Al2S3 in Pbcn, using the Ga2S3 cell parameters; PBEsol (remark: without LO-TO splitting); top optical phonon: 407 cm-1
Zn4SSeTe2 in R3m; HSE06 (remark: without LO-TO splitting); top optical phonon: 305 cm-1
VCu3S3Se in R3m, -0.75% axial strain in the [11-20] direction; PBEsol (remark: without LO-TO splitting); top optical phonon: 444 cm-1
C2H3AgClN in P21/m, at 3 GPa; PET-OMat-S+D3(BJ) (machine-learned potential) (remark: without LO-TO splitting); top optical phonon: 3064 cm-1
Sr2AuAs in Fm-3m; optB88-vdW (remark: without LO-TO splitting); top optical phonon: 126 cm-1
LuCuO2 in R-3m, +2% biaxial strain in the (10-10) plane, other dimensions held; PBEsol (remark: without LO-TO splitting); top optical phonon: 641 cm-1
monoclinic Cu2GeS3 in Cc; PET-OMat-S (machine-learned potential) (remark: without LO-TO splitting); top optical phonon: 374 cm-1
Ga5InBN7 in R3m; PET-OMAD-S (machine-learned potential) (remark: without LO-TO splitting); top optical phonon: 1101 cm-1
AlGa5P4As2 in P3m1, -2% axial strain in the [11-20] direction; PBEsol (remark: without LO-TO splitting); top optical phonon: 457 cm-1
In3BP2Sb2 in Cm; r²SCAN (remark: without LO-TO splitting); top optical phonon: 537 cm-1
MoP in Cmcm, using the CrP cell parameters; HSE06 (remark: without LO-TO splitting); top optical phonon: 631 cm-1; vs experimental value: unstrained MoP (P-6m2): highest zone-centre phonon = 409 cm⁻¹ (single crystal, Raman at room temperature)
GaNiP in F-43m; BLYP (remark: without LO-TO splitting); top optical phonon: 192 cm-1
L12 Pt3Zr; BEEF-vdW (remark: without LO-TO splitting); top optical phonon: 163 cm-1
TaHfB4 in Pmmm; PBEsol (remark: without LO-TO splitting); top optical phonon: 830 cm-1
GeSi7 in R3m; r²SCAN (remark: without LO-TO splitting); top optical phonon: 510 cm-1
ZnMgNa2As2 in P-4m2; GAM (remark: without LO-TO splitting); top optical phonon: 261 cm-1